We ran r2SCAN+rVV10 on AuMgBa2 (space group R3m, No. 160) and found that its volume is 41.3 Å³/atom.

We ran r2SCAN+rVV10 on Ta2AgSe2S4 (space group C2/m, No. 12) and found that its volume is 21.0 Å³/atom.

We ran r2SCAN meta-GGA on SnPaLi2Se4 (space group P2/m, No. 10) and found that its volume is 24.6 Å³/atom.

When ErPdSb (space group F-43m) is calculated with revTPSS, the volume is 22.6 Å³/atom.

When Sc3AuCN (space group P-3m1) is calculated with r2SCAN meta-GGA, the volume is 14.9 Å³/atom.

When hcp Tb (space group P63/mmc, No. 194) is calculated with r2SCAN+D3, the volume is 32.0 Å³/atom. As measured, Tb (P63/mmc) has a volume of 32.13 Å³/atom (diffraction).

We ran r2SCAN+rVV10 on InCs9O4 (space group I4/mcm, No. 140) and found that its volume is 56.0 Å³/atom.

We ran r2SCAN meta-GGA on Pt2Y6AsSe3 (space group C2/m, No. 12) and found that its volume is 24.6 Å³/atom.

When CrSr2O4 (space group Cmce, No. 64) is calculated with r2SCAN+U, the volume is 13.0 Å³/atom. As measured, CrSr2O4 (Pna21) has a volume of 14.80 Å³/atom (diffraction).

When Mg2Sr3 (space group R-3c, No. 167) is calculated with r2SCAN meta-GGA, the volume is 41.3 Å³/atom.

We ran r2SCAN meta-GGA on Ba3Pu2O5S2 (space group Cmcm) and found that its volume is 20.6 Å³/atom.

We ran r2SCAN+U on Sr2La3Ti2O10 (space group Pm) and found that its volume is 13.8 Å³/atom.

We ran r2SCAN+rVV10 on K8I3Br4 (space group C2/m, No. 12) and found that its volume is 41.4 Å³/atom.

We ran revTPSS on stibnite (Sb2S3) and found that its volume is 24.9 Å³/atom. Experimentally, Sb2S3 (Pnma) has a volume of 24.33 Å³/atom (225 K, diffraction).

When Pu2N2Se (space group P-3m1, No. 164) is calculated with r2SCAN meta-GGA, the volume is 17.8 Å³/atom.

We ran r2SCAN meta-GGA on ReBa3N4 (space group Pmn21, No. 31) and found that its volume is 22.6 Å³/atom.